DFT results

LDA+U run on Heusler InCu2Sc finished: volume = 15.2 Å³ per atom; vs experimental value: volume = 16.09 Å³/atom (diffraction)
rVV10 run on orthorhombic InScO2ClBr [Pmm2] finished: volume = 20.3 Å³ per atom